Simulation summary

compound; space group; theory; remark; volume [Å³ per atom]; lab value
Ta5TiWCo5; Cm; PBEsol; not the ground state; 14.3; -
AuTe₂Cl; Cm, monoclinic; PBEsol; -; 27.8; AuTe2Cl (Cmcm): volume = 26.16 Å³/atom (diffraction)
CsKLaBiSe₄; P2/m, monoclinic; WC; -; 32.8; -
NbRu₂Al; P4/mmm, tetragonal; PBEsol; -; 14.4; NbRu2Al (Fm-3m): volume = 14.43 Å³/atom (diffraction)
Cu₂Sb₃; R-3c, rhombohedral; PBEsol; -; 21.0; -
CaPdP; Amm2; PET-OMat-S (machine-learned potential); -; 20.4; -
BaSr₃Pt₄Te₄; C2/m, monoclinic; PBEsol; -; 26.3; -
Nb₂Ir₆Al₃Si; I4mm, tetragonal; MACE-MPA-0 (machine-learned potential); -; 14.3; -